Computed values

Q: What does RPBE give for rhombohedral GeSc2TiO6 [R3, no. 146]?
A: The formation energy is -2.8 eV per atom.

Q: What does DFT-r2SCAN give for NaNbO3 [R3c]?
A: The D_calc is 4.560 g/cc, the ⟨dNN⟩ is 1.986 angstrom, the lattice parameter a is 5.482 angstrom, the lattice parameter c is 13.76 angstrom and the shortest interatomic distance involving Nb is 1.887 angstrom.
In experiments on NaNbO3 (R3c), a = 5.486, c = 13.73 Å (84 K, diffraction). In experiments on NaNbO3 (lueshite, Pbcm), the density is 4.575 g/cm³ (X-ray density).

Q: What does DFT-HSE06 give for rhombohedral SnCu3CdSiO8 [R3m, no. 160] (-3% biaxial strain in the (0001) plane, other dimensions held)?
A: The largest on-site spin moment is 0.750 Bohr magnetons.

Q: What does rev-vdW-DF2 give for orthorhombic MnOF [Pnma, no. 62] (-1.5% biaxial strain in the (100) plane, other dimensions held)?
A: The ⟨dNN⟩ is 1.894 angstrom, the minimum first-shell coordination distance d_min of Mn is 1.893 angstrom and the maximum distance from Mn to its first-shell neighbors is 2.076 angstrom.

Task: estimate the DFT (LDA) result for tetragonal ScMgTe2I [I-4m2, no. 119] (remark: without LO-TO splitting).
Answer: ω_max(Γ) 291 1/cm

Task: estimate the DFT-PBEsol result for a free-standing 2D crystal of ordered Zr0.5Ti0.5SnS4 (+3% biaxial strain in its plane).
Answer: E_vac − E_CBM 5.9 eV

Task: estimate the rev-vdW-DF2 result for orthorhombic MgPb5S4Se2 [Amm2, no. 38] (remark: doubtful).
Answer: effective mass of electrons 0.53 m_e

Task: estimate the DFT-PBE result for monoclinic ordered In0.25Ga0.75As0.5Sb0.5 [Pm, no. 6].
Answer: volume 28 Å³/atom

Task: estimate the r²SCAN+rVV10 result for monoclinic MoAgP2Se6 [C2, no. 5].
Answer: largest on-site spin moment 2.361 Bohr magnetons

Q: What does PET-OMAD-S (machine-learned potential) give for rhombohedral ordered Hf0.8Zr0.2C [R-3m, no. 166] (-0.75% biaxial strain in the (0001) plane)?
A: The volume is 12 Å³/atom.

Task: estimate the DFT-PBE result for monoclinic ZrTi2VN4 [P2/m, no. 10] (-1% biaxial strain in the (010) plane).
Answer: D(E) averaged from about 0.2 eV below to about 0.2 eV above EF 0.405 states/eV per atom, spin polarization near EF -0.65 % and largest on-site spin moment 1.276 Bohr magnetons

Task: estimate the PBE+D3(BJ) result for Sc2As2Te3 [R-3m].
Answer: volume 25 Å³/atom

Task: estimate the HSE06@PBE result for monoclinic SnSi5Ge6 [C2, no. 5] (+3% uniaxial strain along [010]) (remark: doubtful: the step to a band edge, which was taken from another method's bands, may not hold here).
Answer: computed band-gap energy 0.8 eV

Task: estimate the CHGNet 0.3.0 (machine-learned potential) result for a free-standing 2D crystal of ZrNCl (-1.2% biaxial strain in its plane) (remark: without LO-TO splitting).
Answer: ω_max(Γ) 462 1/cm

Task: estimate the DFT-PBEsol result for SnSiC2 [P-4m2] (-3% biaxial strain in the (110) plane).
Answer: lattice parameter a 3.296 angstrom, lattice parameter c 4.577 angstrom, D_calc 5.714 g/cc, ⟨dNN⟩ 1.959 angstrom, minimum first-shell coordination distance d_min of Si 1.906 angstrom and maximum distance from Si to its first-shell neighbors 1.906 angstrom

Task: estimate the HSE06+SOC result for rhombohedral ordered Sc0.5In0.5N [R-3m, no. 166] (+3% biaxial strain in the (11-20) plane, other dimensions held).
Answer: computed band-gap energy 2.7 eV